DFT results

LDA run on IrRu2TiO8 [Cmm2, no. 35] finished: theoretical bandgap energy = 0.00 eV
LDA run on GeSb2Te4 [R3m], +3.6% shear strain between [1-100] and [11-20] finished: theoretical bandgap energy = 0.00 eV
r2SCAN run on GeSb2Se2Te2 [I-4m2], at 2 GPa finished: theoretical bandgap energy = 0.00 eV
LDA run on diantimony triselenide [Pnma, no. 62], uniaxially strained by -0.75% along [010] (remark: doubtful: the k-points may have missed a band edge, or a crossing of bands) finished: theoretical bandgap energy = 0.69 eV; vs lab value: unstrained Sb2Se3 (Pnma): band gap 1.2 eV (300 K)
HSE06 run on K2NiF4-type MoSr2O4 finished: theoretical bandgap energy = 0.00 eV; vs lab value: band gap 0 eV (a metal, no gap)
r2SCAN run on PbBi2TiO6 [R3] finished: theoretical bandgap energy = 2.22 eV
HSEsol run on Lu3Si2F [P-4m2, no. 115] finished: theoretical bandgap energy = 0.00 eV
GLLB-SC run on HgMgS2 [R3m, no. 160], (0001) in-plane biaxial strain of -1.5% finished: theoretical bandgap energy = 1.89 eV